First-principles data

| crystal | space group | case | functional | remark | calculated bandgap energy [eV] | measured |
|---|---|---|---|---|---|---|
| NaMg2AlSeS3 | Cm | - | HSE06 hybrid DFT | - | 4.11 | - |
| monoclinic AgGaO8SSe | Cm | - | HSE06 hybrid DFT | - | 3.93 | - |
| MgCd3HgTe5 | Cm | - | HSE06 hybrid DFT | - | 1.39 | - |
| orthorhombic Hg2MgTe3(010) surface | Imm2 | 13.8 Å slab | HSE06 hybrid DFT | - | 1.55 | - |
| trigonal Cu2LiP2Y(10-10) surface | P-3m1 | 6.8 Å slab | BEEF-vdW | - | 0.00 | - |
| tetragonal CeKSe4 | P4/nbm | - | HSE06 hybrid DFT | doubtful | 1.49 | band gap = 1.59 eV |
| orthorhombic BaO3Sn2 | Imma | - | MS-B86bl | - | 0.72 | - |
| tetragonal AsIn2Sb(110) surface | I-42d | 11.2 Å slab | DFT-LDA | - | 0.48 | InAs0.50Sb0.50 (alloy, zinc blende, F-43m): band gap = 0.11 eV (film, 5 K, magneto-infrared transmission) |